Calculated properties

1. Zn2AlNO2(100) surface (#36), film 4.7 angstroms in thickness: r2SCAN calculated minimum vertical band gap 2.507 eV
2. InAlSe2(010) surface (#9), film 13.0 angstroms in thickness: r2SCAN calculated minimum vertical band gap 1.771 eV
3. NaIBr3(001) surface (#2), film 16.1 angstroms in thickness: N12-SX calculated minimum vertical band gap 2.753 eV
4. GaO(010) surface (#71), film 9.9 angstroms in thickness: HISS calculated minimum vertical band gap 3.827 eV
5. famatinite-type InGa3N4(100) surface, film 6.9 angstroms in thickness: r2SCAN calculated minimum vertical band gap 0.404 eV [experimental value: In0.25Ga0.75N (alloy, wurtzite, P63mc): band gap = 2.71 eV (film, spectroscopic ellipsometry)]
6. MgHgZn2Te4(11-20) surface (#156), film 4.4 angstroms in thickness: HSE06 calculated minimum vertical band gap 3.129 eV
7. Cs2CdAsH(100) surface (#11), film 14.5 angstroms in thickness: HSE06 calculated minimum vertical band gap 1.693 eV
8. Si7C(100) surface (#121), film 7.8 angstroms in thickness: HISS calculated minimum vertical band gap 0.390 eV